* MgTlAs in F-43m: r2SCAN+rVV10 low-frequency dielectric constant 124.1
* Bi2SeS2 in P3m1: DFT-r2SCAN low-frequency dielectric constant 54.1
* Li2BeH4 in I-4: DFT-r2SCAN low-frequency dielectric constant 5.7
* NaTiF5 in Immm: DFT-PBEsol low-frequency dielectric constant 12.2
* barium orthotellurate (Ba3TeO6) in R-3: DFT-r2SCAN low-frequency dielectric constant 16.6
* RbYTe2 in P63/mmc: r2SCAN+rVV10 low-frequency dielectric constant 11.1
* potassium tetraperoxovanadate (K3V(O2)4) in I-42m: r2SCAN+rVV10 low-frequency dielectric constant 8.3
* Hg2Sn3S8 in R-3m: r2SCAN+rVV10 low-frequency dielectric constant 15.7
* praseodymium indate perovskite: DFT-r2SCAN low-frequency dielectric constant 20.3
* copper iodide (CuI) in P-3m1: r2SCAN+rVV10 low-frequency dielectric constant 7.4; vs experiment: CuI (F-43m): static permittivity = 6.5 (experimental value quoted from Hanson et al.)
* Hf2ZrS6 in P-31m: DFT-r2SCAN low-frequency dielectric constant 26.6
* AgBi2S3Br in P21/m: r2SCAN+rVV10 low-frequency dielectric constant 43.3